Simulation summary

At the PBEsol level, InBPAs in P3m1, No. 156 shows a heat of formation of 0.15 eV/atom. At the PET-OMat-S (machine-learned potential) level, Pb2SnTiS6 in Amm2, No. 38 shows a heat of formation of -0.59 eV/atom. At the AM05 level, CuMnSb in I-4m2, No. 119 (remark: doubtful: it includes the strain energy of another functional's geometry) shows a heat of formation of 0.29 eV/atom. At the PBEsol level, Cu2As in P4/nmm, No. 129 shows a heat of formation of 0.00 eV/atom. At the PET-OMat-S (machine-learned potential) level, WMo3 in P4/mmm, No. 123 shows a heat of formation of -0.01 eV/atom. According to rVV10, WPtTe4 in P2/m, No. 10 has a heat of formation of 0.02 eV/atom. According to LDA, SrPbH4 in P-6m2, No. 187 has a heat of formation of -0.17 eV/atom. Experiment gives PbTiO3 (P4mm) a formation enthalpy of -1194 kJ/mol (298 K, Kubaschewski's thermochemical tables). According to PBE, PbTiO3 in R3m, No. 160 has a heat of formation of -2.32 eV/atom.